First-principles data

Formula & Symmetry & Case & Functional & Result & lab value \\
\hline
CuCo$_2$ & I4/mmm & - & PBE & lattice constant a 2.545 Å; lattice parameter c 10.45 Å; density 8.897 g/cc; average nearest-neighbor distance 2.448 Å & - \\
Cs$_5$Cl$_3$Br$_2$ & Cmmm & +2% axial strain in the [010] direction & PBEsol & lattice constant a 5.831 Å; lattice parameter b 29.85 Å; lattice parameter c 4.137 Å; density 4.293 g/cc; average nearest-neighbor distance 3.566 Å; minimum first-shell distance around Cl 3.552 Å & - \\
alpha-BeCl$_2$ & - & +4.5% axial strain in the [001] direction & r²SCAN+D3(BJ) & lattice constant a 5.178 Å; lattice parameter b 9.490 Å; lattice parameter c 5.435 Å; density 1.987 g/cc; average nearest-neighbor distance 2.044 Å; minimum first-shell distance around Be 2.044 Å & BeCl2 (Ibam): a = 5.285, b = 9.807, c = 5.227 Å (diffraction, on the paper's own axes); unstrained BeCl2 (orthorhombic, Ibam): density 1.899 g/cm³ (298 K) \\
NbLaO$_4$ & I4$_1$/a & (001) biaxial strain, ε = -1.5% & PBEsol & lattice constant a 5.292 Å; lattice parameter c 11.67 Å; density 6.011 g/cc; average nearest-neighbor distance 1.960 Å; minimum first-shell distance around La 2.448 Å; d$_{max}$ from La to its first coordination shell 2.494 Å & unstrained NbLaO4 (monoclinic, C2/c): density 5.906 g/cm³ (powder, X-ray density, XRD unit cell) \\
SnSi$_7$C$_8$ & Cm & (001) biaxial strain, ε = +1% & PBEsol & lattice constant a 13.83 Å; lattice parameter b 3.168 Å; lattice parameter c 10.44 Å; density 3.833 g/cc; average nearest-neighbor distance 1.900 Å; minimum first-shell distance around Sn 2.094 Å & - \\
rhombohedral CsGeI$_3$ & - & (11$\bar{2}$0) biaxial strain, ε = -0.5% & PBEsol & lattice constant a 8.245 Å; lattice parameter c 10.45 Å; density 4.728 g/cc; average nearest-neighbor distance 3.036 Å; minimum first-shell distance around I 2.764 Å; d$_{max}$ from I to its first coordination shell 2.766 Å & unstrained CsGeI3 (R3m): a = 8.358, c = 10.61 Å (293 K, diffraction) \\
Fe$_8$TaHf$_3$ & P3m1 & - & PBE & lattice constant a 4.904 Å; lattice parameter c 7.979 Å; density 11.62 g/cc; average nearest-neighbor distance 2.573 Å & - \\
VTaS$_5$ & I4mm & - & PBE & lattice constant a 6.320 Å; lattice parameter c 11.17 Å; density 2.919 g/cc; average nearest-neighbor distance 2.236 Å; minimum first-shell distance around Ta 2.263 Å; d$_{max}$ from Ta to its first coordination shell 2.358 Å & - \\
beta′-RuTa & - & (001) biaxial strain, ε = -1% & PBE & lattice constant a 3.029 Å; lattice parameter c 3.464 Å; density 14.74 g/cc; average nearest-neighbor distance 2.754 Å; minimum first-shell distance around Ta 2.754 Å; d$_{max}$ from Ta to its first coordination shell 3.464 Å & unstrained RuTa (L1_0, P4/mmm): density 14.83 g/cm³; unstrained RuTa (P4/mmm): a = 3.155, c = 3.206 Å (diffraction) \\
Ag$_2$Mg$_3$Li$_3$ & Amm2 & (001) biaxial strain, ε = +2% & PBEsol & lattice constant a 4.908 Å; lattice parameter b 6.007 Å; lattice parameter c 10.03 Å; density 3.477 g/cc; average nearest-neighbor distance 2.851 Å; minimum first-shell distance around Mg 2.808 Å & - \\
Ti$_3$NiCu$_2$S$_8$ & R$\bar{3}$m & (0001) biaxial strain, ε = +0.8% & PBE & lattice constant a 7.048 Å; lattice parameter c 17.39 Å; density 3.902 g/cc; average nearest-neighbor distance 2.319 Å; minimum first-shell distance around Ti 2.440 Å; d$_{max}$ from Ti to its first coordination shell 2.458 Å & - \\
Ge$_2$HfSiN$_4$O$_2$ & P1 & -1% axial strain in the [010] direction & PBE & lattice constant a 5.230 Å; lattice parameter b 5.655 Å; lattice parameter c 5.741 Å; density 4.853 g/cc; average nearest-neighbor distance 1.766 Å; minimum first-shell distance around Ge 1.781 Å & - \\
SnAg$_2$Au$_3$ & C2/m & (001) biaxial strain, ε = -1.2% & PBEsol & lattice constant a 8.887 Å; lattice parameter b 4.815 Å; lattice parameter c 5.763 Å; density 14.51 g/cc; average nearest-neighbor distance 2.813 Å; minimum first-shell distance around Au 2.808 Å & - \\
AlGaN$_2$ & P3m1 & (0001) biaxial strain, ε = -2.4% & PBE & lattice constant a 3.096 Å; lattice parameter c 20.79 Å; density 4.800 g/cc; average nearest-neighbor distance 1.902 Å; minimum first-shell distance around Ga 1.921 Å; d$_{max}$ from Ga to its first coordination shell 1.975 Å & - \\
CdTeMoO$_6$ & P$\bar{4}$2$_1$m & - & rev-vdW-DF2 & lattice constant a 5.301 Å; lattice parameter c 9.057 Å; density 5.637 g/cc; average nearest-neighbor distance 1.880 Å & a = 5.286 Å (tetragonal), density 5.59 g/cm³ (tetragonal, directly measured density) \\
monoclinic CoSb$_2$ & P2$_1$/c & -2.4% axial strain in the [100] direction & PBEsol & lattice constant a 6.284 Å; lattice parameter b 6.349 Å; lattice parameter c 6.463 Å; density 8.649 g/cc; average nearest-neighbor distance 2.495 Å; minimum first-shell distance around Co 2.473 Å & CoSb2 (P21/c): a = 6.508, b = 6.388, c = 6.543 Å (powder, on the paper's own axes); unstrained CoSb2 (P21/c): density 8.34 g/cm³ (300 K) \\